Computed values

crystal & space group & system & method & remark & cell volume per atom [Å³ per atom] & measured \\
\hline
TaAl & No. 194 & - & PET-OMAD-S (machine-learned potential) & - & 17 & - \\
Sc2HfN2 & No. 71 & - & MACE-MPA-0 (machine-learned potential) & - & 14 & - \\
cubic boron monoarsenide & No. 216 & +3% uniaxial strain along [001] & PET-MAD-S 1.6 (machine-learned potential) & - & 14 & unstrained BAs (F-43m): volume 13.63 Å³/atom (diffraction) \\
Ag3LiS2 & No. 166 & - & DFT-PBEsol & - & 23 & - \\
LaScP2 & No. 123 & - & mBEEF & - & 24 & - \\
Ti2CoPb & No. 216 & - & WC & - & 16 & - \\
BaTlO6I & No. 149 & - & SevenNet-0 (machine-learned potential) & - & 17 & - \\
Ta4WMo & No. 123 & - & DFT-r2SCAN & - & 17 & - \\
InGa2BP4 & Pm & - & GFN1-xTB (tight binding) & - & 21 & - \\
Lu4Al3N7 & No. 160 & - & DFT-PBEsol & - & 11 & - \\
SrPtAs & P-6m2 & - & DFT-PBEsol & - & 23 & - \\
MnAuNi & No. 107 & - & BLYP & not the ground state & 15 & - \\